Q: What does r2SCAN give for a neutral oxygen vacancy in GdMo$_{2}$SbO$_{9}$ (No. 15) (O-rich regime)?
A: The defect formation energy is 4.13 eV.

Task: estimate the rev-vdW-DF2 result for TlAc$_{2}$I$_{2}$ (No. 166).
Answer: magnetic moment per atom 0.00 μB per atom

Task: estimate the r2SCAN result for a (001) slab of BaSc$_{4}$Au$_{3}$In (No. 129).
Answer: surface energy 0.25 J m⁻²

Q: What does r2SCAN give for La$_{3}$Cu$_{4}$Pb$_{4}$ (No. 71)?
A: The ρ$_{calc}$ is 9.42 g/cm3, the ΔE vs. competing phases is 51 meV atom⁻¹, the cohesive energy of the solid is 3.95 eV per atom and the N(E$_{F}$) is 0.27 per eV per atom.

Task: estimate the r2SCAN result for IrInSn (No. 70).
Answer: ΔE$_{f}$ -0.21 eV per atom

Q: What does r2SCAN, against HSE06's band edges give for gallium-site silicon in calcite-type GaBO$_{3}$?
A: The donor level below the CBM is 0.52 eV and the depth of the deepest CTL from the closest band edge is 0.52 eV.

Task: estimate the r2SCAN result for PtTh$_{2}$N$_{2}$ (No. 164).
Answer: ρ$_{calc}$ 11.60 g/cm3, ΔE vs. competing phases 37 meV atom⁻¹ and cohesive energy of the solid 7.08 eV per atom

Q: What does r2SCAN give for Ti3Rh9Pt6H2 (C2)?
A: The ΔE$_{f}$ is -0.48 eV per atom.

Q: What does r2SCAN+rVV10 give for a (010) slab of BaGe (No. 63)?
A: The surface energy is 0.39 J m⁻².

Task: estimate the r2SCAN result for RhZnSb (No. 62).
Answer: ρ$_{calc}$ 8.57 g/cm3, ΔE vs. competing phases 228 meV atom⁻¹, cohesive energy of the solid 3.39 eV per atom and N(E$_{F}$) 0.74 per eV per atom

Task: estimate the HSE06 result for Cs$_{2}$PdAs$_{2}$ (No. 63).
Answer: computed min. direct gap 1.78 eV

Q: What does r2SCAN+rVV10 give for a (010) slab of orthorhombic NaOH?
A: The ionization potential is 4.15 eV.

Q: What does r2SCAN give for interstitial H in BaAl2 (P6/mmm)?
A: The binding energy of a single interstitial H atom is 0.52 eV, the V(host + one H atom) − V(host) is -3.3 Å3 and the change in the cell's net magnetic moment due to a single hydrogen interstitial is 0.89 Bohr magnetons.

Q: What does r2SCAN give for AcPtGa (No. 189)?
A: The ρ$_{calc}$ is 11.55 g/cm3, the ΔE vs. competing phases is 39 meV atom⁻¹, the cohesive energy of the solid is 5.04 eV per atom and the N(E$_{F}$) is 0.55 per eV per atom.

Task: estimate the r2SCAN result for a neutral oxygen vacancy in double perovskite Ca$_{2}$GaTaO$_{6}$.
Answer: vacancy-induced change in total magnetic moment 0.00 Bohr magnetons

Task: estimate the PBEsol result for HfO2: monoclinic HfO2 with 1 Cu, 1 F and 1 H added, and 1 O removed, in charge state +1, structure 0a8687.
Answer: energy referenced to the starting point -1.29 eV

Q: What does PBEsol give for InP: the InP(110) surface with 2 O, 1 Si and 2 H added, structure 507d29?
A: The energy referenced to the starting point is 0.63 eV.

Q: What does r2SCAN give for CsAlSe$_{2}$ (No. 15)?
A: The volume is 34.8 Å3/atom.

Q: What does PBE give for a (111) slab of B2 CaPd?
A: The surface energy is 0.81 J m⁻².

Q: What does Golden-rule ionisation rates on PBE orbitals with energies corrected to HSE06 give for a 20 µm thick 3C-C layer with a doping concentration of 4 × 10¹⁵ cm⁻³?
A: The hole ionisation threshold energy is 7.74 eV.

Q: What does r2SCAN give for PaCoSi3 (I4mm)?
A: The magnetic moment per atom is 0.04 μB per atom.

Task: estimate the r2SCAN+rVV10 result for Cs$_{2}$PtAs$_{2}$ (No. 63).
Answer: magnetic moment per atom 0.00 μB per atom

Task: estimate the r2SCAN result for Ra$_{3}$MgS$_{3}$Br$_{2}$ (No. 193).
Answer: volume 29.8 Å3/atom

Task: estimate the PBEsol ΔSCF, scaled to measurement result for Sr$_{3}$H$_{2}$(BH$_{4}$)$_{2}$F$_{2}$ (No. 12).
Answer: lowest Ce³⁺ 4f–5d absorption energy 1.82 eV and Ce³⁺ 5d–4f emission energy 1.39 eV